compound & space group & system & theory & remark & result & lab value \\
\hline
hexagonal GaAs & #194 & - & M06-SX & - & density of states within about 0.2 eV of the Fermi energy 0.280 states/eV per atom & - \\
orthorhombic Y2AuAg & #38 & - & r2SCAN & - & calculated density 8.287 g/cm^3; avg. NN distance rNN 3.010 Å; a-axis lattice constant 4.708 Å; b-axis length 3.754 Å; lattice constant c 10.95 Å; mean distance d_avg of the 9 nearest atoms from the Au site 3.047 Å & - \\
MoAu & Cmme & on the lattice of NbAu & PBEsol & doubtful & density of states within about 0.2 eV of the Fermi energy 0.842 states/eV per atom & - \\
tetragonal BaSe3 & #113 & pressurized to 0.5 GPa & r2SCAN & - & a-axis lattice constant 7.326 Å; lattice constant c 4.255 Å; calculated density 5.442 g/cm^3; avg. NN distance rNN 2.625 Å; d_min(Ba–first shell) 3.362 Å; maximum first-shell bond length around barium 4.255 Å & BaSe3 (BaS3 type, P-421m) at ambient pressure: density 5.52 g/cm³ (X-ray powder diffraction); BaSe3 (P-421m) at ambient pressure: a = 7.28, c = 4.25 Å (diffraction) \\
ilmenite LiNbO3 & - & strained +4.5% in shear between [1-100] and [11-20] & HSE06 & - & wavenumber of the lowest-lying optical phonon at the Brillouin zone centre (negative if imaginary) 127.5 cm^-1 & - \\
tetragonal BaMn2Sb2 & #139 & - & MS-B86bl & not the ground state & total magnetic moment per atom 1.59 μ_B/atom & - \\
rhombohedral B3AlAsSb3 & #160 & - & PET-OMAD-S (machine-learned potential) & - & bulk modulus 85 GPa & - \\
tetragonal Ba4PbO5 & #79 & - & SevenNet-l3i5 (machine-learned potential) & without LO-TO splitting & top zone-centre optical mode 367 cm^-1 & - \\
tetragonal FeNiCu2 & #119 & - & EAM (force field) & - & cell volume per atom 11.7 A^3/atom & - \\
cubic V3PtN & #221 & - & PBEsol & - & polarization-averaged intraband plasma energy 4.674 eV; direction-averaged ρλ 7.567 10⁻¹⁶ Ω m²; Voigt-Reuss-Hill Poisson ratio ν_VRH 0.283; longitudinal sound velocity vl (polycrystalline) 6.688 km/s; aggregate shear-wave velocity VS 3.679 km/s; θD from the mean sound velocity 537.0 K & - \\
MgAl2Se4 & R-3m & - & M05 & - & calculated Eg 3.35 eV & - \\
rhombohedral ordered Sc0.6Al0.4N & #166 & - & SCAN0 & - & calculated Eg 2.58 eV & - \\